Computed values

SCAN predicts that MoZrK2O6 (P4/mmm) (pressurized to 6 GPa) has a volume of 13 Å³/atom.
revPBE+D3(BJ) gives TlPbBr3 (Pm-3m) (remark: without LO-TO splitting) a top optical phonon of 114 cm-1.
DFT-PBEsol predicts that ZnCoO2 (Cm) (-1.5% biaxial strain parallel to (001)) has a longest distance from O to its first shell of neighbours of 1.978 Å and a strain normal to the (001) plane of 1.416 %.
DFT-PBE predicts that Pb2ZrHfO6 (R3m) has a transverse speed of sound in a polycrystal of 2.544 km/s and an elastic Debye temperature of 344.4 K.
RPBE gives BaSrHf2O6 (Pmm2) a computed smallest direct gap of 3.968 eV.
rev-vdW-DF2 gives NiO (Fm-3m) (remark: not the ground state) a lattice constant a of 4.152 Å, a density of 6.930 g/cm³, a mean distance to the nearest neighbour of 2.076 Å, a shortest distance from Ni to its first shell of neighbours of 2.076 Å and a longest distance from Ni to its first shell of neighbours of 2.076 Å. In the lab, it shows a = 4.18 Å (NaCl type, phase in directionally solidified NiO-Gd2O3 eutectic, X-ray diffraction) and a density of 6.7 g/cm³ (bunsenite, synthetic).
PBE+D3(BJ) predicts that TiS2 (P-3m1) (-1.2% biaxial strain parallel to (0001)) has a lowest optical phonon at the zone centre (negative if imaginary) of 181.0 cm⁻¹.
DFT-PBE predicts that Ga4InAs5 (R3m) (under uniaxial strain of -1.6% in the [1-100] direction) has a lattice constant a of 4.084 Å, a lattice constant c of 50.77 Å, a density of 5.165 g/cm³, a mean distance to the nearest neighbour of 2.499 Å, a shortest distance from Ga to its first shell of neighbours of 2.478 Å and a longest distance from Ga to its first shell of neighbours of 2.512 Å.
DFT-PBE gives TiGe (F-43m) an energy of formation of 0.4 eV/atom.
PBE+SOC gives B2 AgMg (Pm-3m) a volume of 19 Å³/atom. When AgMg (Pm-3m) is measured, the volume is 18.16 Å³/atom (diffraction).
SevenNet-0 (machine-learned potential) predicts that AlV2O4 (Imma) has a volume of 11 Å³/atom. Measurements on AlV2O4 (Fd-3m) find a volume of 9.82 Å³/atom (diffraction).
DFT-PBEsol predicts that Al3Sb (I4/mmm) has a density of states at the Fermi level of 0.486 states/eV per atom, a mean Fermi velocity of 11.68 10⁵ m/s, an elastic constant C11 of 65.49 GPa, an elastic constant C12 of 72.75 GPa, an elastic constant C13 of 62.66 GPa and an elastic constant C33 of 60.87 GPa.
WC gives Heusler LiPd2Ge (Fm-3m) a density of states within about 0.2 eV of the Fermi level of 0.441 states/eV per atom and a mean Fermi velocity of 7.239 10⁵ m/s.
PBE+U predicts that PbCoKO4 (Pnma) has a largest spin moment on one atom of 2.860 μB.
DFT-PBE predicts that α-quartz GeO2 (P3221) (+2% biaxial strain parallel to (10-10)) has a mean electron mass of 0.43 m_e.
DFT-r2SCAN gives MgCdSn2O6 (R3) a hole mass (harmonic mean over directions) of 2.288 m_e.